PBEsol run on tetragonal FrInO2 (I-42d) (remark: without LO-TO splitting) finished: highest optical phonon frequency at Γ = 657 cm⁻¹
r²SCAN run on Ag2SnH6 (P-3m1) (remark: without LO-TO splitting) finished: highest optical phonon frequency at Γ = 1722 cm⁻¹
MACE-MPA-0 (machine-learned potential) run on trigonal zinc orthotitanate (P-3m1) (remark: without LO-TO splitting) finished: highest optical phonon frequency at Γ = 724 cm⁻¹ [observed: Zn2TiO4 (alloy, Fd-3m): highest zone-centre phonon 721 cm⁻¹ (295 K, polarized Raman)]
HSE06 run on α-TiPd (remark: without LO-TO splitting) finished: highest optical phonon frequency at Γ = 245 cm⁻¹
SevenNet-0 (machine-learned potential) run on Y3NiAl5 (P-62m) (remark: without LO-TO splitting) finished: highest optical phonon frequency at Γ = 288 cm⁻¹
SevenNet-l3i5 (machine-learned potential) run on monoclinic Ag2In2STe3 (C2), pressurized to 1.5 GPa (remark: without LO-TO splitting) finished: highest optical phonon frequency at Γ = 261 cm⁻¹
LDA run on cubic MgYAuAg (F-43m) (remark: without LO-TO splitting) finished: highest optical phonon frequency at Γ = 219 cm⁻¹
PBEsol run on trigonal In2GaN2As (P3m1) (remark: without LO-TO splitting) finished: highest optical phonon frequency at Γ = 597 cm⁻¹
PET-OMat-S (machine-learned potential) run on cubic Rh2GaGe (Fm-3m) (remark: without LO-TO splitting) finished: highest optical phonon frequency at Γ = 185 cm⁻¹
r²SCAN run on trigonal SnHgS2 (P-3m1) (remark: without LO-TO splitting) finished: highest optical phonon frequency at Γ = 347 cm⁻¹
BEEF-vdW run on V2Ni3 (I4/mmm) (remark: without LO-TO splitting) finished: highest optical phonon frequency at Γ = 285 cm⁻¹
MACE-MPA-0 (machine-learned potential) run on tetragonal V2Cr3 (I4/mmm), -0.5% (110) biaxial strain (remark: without LO-TO splitting) finished: highest optical phonon frequency at Γ = 314 cm⁻¹
r²SCAN run on tetragonal Zr3Sc3Ru2Pd4 (I4/mmm), +1.6% (110) biaxial strain, out-of-plane dimension fixed (remark: without LO-TO splitting) finished: highest optical phonon frequency at Γ = 252 cm⁻¹
SevenNet-0 (machine-learned potential) run on tetragonal Ta3Cu2 (I4/mmm) (remark: without LO-TO splitting) finished: highest optical phonon frequency at Γ = 182 cm⁻¹
r²SCAN run on trigonal Mg3Be3Se4Te2 (P3m1) (remark: without LO-TO splitting) finished: highest optical phonon frequency at Γ = 540 cm⁻¹
PBEsol run on Y5RuAl4 (P4/mmm) (remark: without LO-TO splitting) finished: highest optical phonon frequency at Γ = 243 cm⁻¹
PBEsol run on trigonal In3AlAs2Bi2 (P3m1) (remark: without LO-TO splitting) finished: highest optical phonon frequency at Γ = 312 cm⁻¹
PET-OMAD-S (machine-learned potential) run on hexagonal Lu4SnC2Sb (P-6m2) (remark: without LO-TO splitting) finished: highest optical phonon frequency at Γ = 482 cm⁻¹
r²SCAN run on Sr2AsCl (R-3m), +3% biaxial strain in the (0001) plane, other dimensions held (remark: without LO-TO splitting) finished: highest optical phonon frequency at Γ = 155 cm⁻¹
EAM (force field) run on Ta2Co (I4/mcm) (remark: without LO-TO splitting) finished: highest optical phonon frequency at Γ = 304 cm⁻¹
SevenNet-0 (machine-learned potential) run on tetragonal Ba2CuAuO4 (P4/mmm), -3% (100) biaxial strain (remark: without LO-TO splitting) finished: highest optical phonon frequency at Γ = 618 cm⁻¹
PET-OMat-S (machine-learned potential) run on GaB3N3P (R3m) (remark: without LO-TO splitting) finished: highest optical phonon frequency at Γ = 1157 cm⁻¹
HSE06 run on cubic ScAgNiSn (F-43m) (remark: without LO-TO splitting) finished: highest optical phonon frequency at Γ = 216 cm⁻¹
WC run on hexagonal NbCu2 (P6/mmm) (remark: without LO-TO splitting) finished: highest optical phonon frequency at Γ = 259 cm⁻¹
MACE-MPA-0 (machine-learned potential) run on monoclinic LaLuSi2O7 (C2) (remark: without LO-TO splitting) finished: highest optical phonon frequency at Γ = 967 cm⁻¹
BEEF-vdW run on cubic ZrRuNiMg (F-43m) (remark: without LO-TO splitting) finished: highest optical phonon frequency at Γ = 291 cm⁻¹
SevenNet-0 (machine-learned potential) run on cubic Ni3Sb (Pm-3m) (remark: without LO-TO splitting) finished: highest optical phonon frequency at Γ = 196 cm⁻¹
PBEsol run on orthorhombic platinum silicide, -1.5% (100) biaxial strain (remark: without LO-TO splitting) finished: highest optical phonon frequency at Γ = 411 cm⁻¹
rVV10 run on POF (Pna21) (remark: without LO-TO splitting) finished: highest optical phonon frequency at Γ = 856 cm⁻¹
rVV10 run on O (P42/mnm), at 1.5 GPa (remark: without LO-TO splitting) finished: highest optical phonon frequency at Γ = 1536 cm⁻¹
PBEsol+D3 run on cubic Ba2AgAs (Fm-3m) (remark: without LO-TO splitting) finished: highest optical phonon frequency at Γ = 109 cm⁻¹
r²SCAN run on rhombohedral Sc3In2Al2N7 (R-3m) (remark: without LO-TO splitting) finished: highest optical phonon frequency at Γ = 714 cm⁻¹